Calculated properties

We ran AM05 on Cu₂CsI₃ (Cmcm) and found that its volume per atom is 35.2 Å^3/atom. When it is measured, the volume is 34.94 Å³/atom (diffraction).